At the r2SCAN+rVV10 level, Tl2Zr(BO3)2 in P-3 shows a volume of 15.3 Å³/atom. At the DFT-r2SCAN level, Gd₂CdSe₄ in #122 shows a calculated energy gap of 1.83 eV. According to DFT-r2SCAN, γ-CsPbI3 in Pnma has a total magnetic moment per atom of 0.00 μB/atom. At the DFT-PBE level, GdRu₃B₂ in #191 shows a volume of 13.3 Å³/atom. In experiments on GdRu3B2 (P6/mmm), the volume is 13.17 Å³/atom (diffraction).